[PBEsol] lithium cyanamide (#139): orientationally averaged effective hole mass (harmonic average) = 1.108 m₀, VRH shear modulus G = 15.35 GPa, aggregate Young's modulus Y (VRH) = 41.91 GPa, C11 = 63.27 GPa, C12 = 31.59 GPa
[PBEsol] InPS4 (I-4): orientationally averaged effective hole mass (harmonic average) = 0.783 m₀, VRH shear modulus G = 12.64 GPa, aggregate Young's modulus Y (VRH) = 31.59 GPa, C11 = 36.62 GPa, C12 = 4.84 GPa [experiment: C11 43.8 GPa (Brillouin scattering), C12 8.9 GPa (Brillouin scattering)]
[PBEsol] NaAsCO (#160): orientationally averaged effective hole mass (harmonic average) = 1.433 m₀
[GLLB-SC] BN (F-43m), -1% biaxial strain in the (001) plane: orientationally averaged effective hole mass (harmonic average) = 0.370 m₀